DFT results

According to r2SCAN, durangite (AlAsFNaO4) has a computed minimum vertical gap between the valence and conduction bands of 4.76 eV.
In the lab, CdGa2S4 (thiogallate, I-4) shows a smallest direct gap of 3.25 eV (300 K, forbidden transition, optical). According to r2SCAN, monoclinic cadmium gallium sulfide [C2/m] has a computed minimum vertical gap between the valence and conduction bands of 1.29 eV.
In the lab, Ga1.5Al0.5O3 (alloy, monoclinic beta, C2/m) shows a band gap of 5.15 eV (film, XPS energy loss onset). At the HSE06 level, monoclinic ordered Ga1.5Al0.5O3 [Cm] shows a computed minimum vertical gap between the valence and conduction bands of 4.65 eV, a computed band gap with SOC of 4.61 eV, a volumetric mass density of 5.41 g/cm³ and a formation energy with respect to competing phases of 5 meV/atom.
At the HSE06 level, cubic AsLiMg [F-43m] shows a computed minimum vertical gap between the valence and conduction bands of 2.52 eV and a computed band gap with SOC of 1.84 eV.
At the HSE06 level, tetragonal AgAs2In3S2 [P-4m2] shows a computed minimum vertical gap between the valence and conduction bands of 0.68 eV.
According to HSE06, orthorhombic Al2O4Sn [Ama2] has a computed minimum vertical gap between the valence and conduction bands of 4.73 eV and a computed band gap with SOC of 4.66 eV.
In experiments on K2Se2Zn (Ibam), the band gap is 3.4 eV (powder, diffuse reflectance). At the r2SCAN+rVV10 level, orthorhombic K2Se2Zn [Ibam] shows a computed minimum vertical gap between the valence and conduction bands of 2.80 eV.
At the HSE06 level, Sr2Pb3O8 [C2/m] shows a computed minimum vertical gap between the valence and conduction bands of 2.74 eV, a computed band gap with SOC of 2.53 eV, a volumetric mass density of 7.27 g/cm³ and a formation energy with respect to competing phases of -24 meV/atom.
According to HSE06, hexagonal B3InO6 [P63mc] has a computed minimum vertical gap between the valence and conduction bands of 6.31 eV.
Measurements on AgAlSe2 (I-42d) find a band gap of 2.55 eV and a band gap of 2.5 eV. At the HSE06 level, chalcopyrite AgAlSe2 [I-42d] shows a computed minimum vertical gap between the valence and conduction bands of 2.35 eV and a computed band gap with SOC of 2.30 eV.
According to HSE06, tetragonal CrCu2S4 [P-42m] has a computed minimum vertical gap between the valence and conduction bands of 1.28 eV.
According to HSE06, monoclinic Nd2O6PtZn [P21/c] (remark: 4f levels left out) has a computed minimum vertical gap between the valence and conduction bands of 3.45 eV and a computed band gap with SOC of 3.35 eV.
According to HSE06, Sr2LaBiO6 [P21/c] has a computed minimum vertical gap between the valence and conduction bands of 3.85 eV and a computed band gap with SOC of 3.47 eV.
At the HSE06 level, Na2Lu2B2TeO10 [P21/c] shows a computed minimum vertical gap between the valence and conduction bands of 5.10 eV.
Experimentally, Bi2O3 (P21/c) has a band gap of 2.8 eV (approximate). Experimentally, Bi2O3 (β, tetragonal, P-421c) has a band gap of 2.58 eV. According to HSE06, monoclinic bismuth trioxide has a computed minimum vertical gap between the valence and conduction bands of 3.59 eV and a computed band gap with SOC of 3.08 eV.
At the HSE06 level, monoclinic lutetium digermanate [C2/m] shows a computed minimum vertical gap between the valence and conduction bands of 5.75 eV.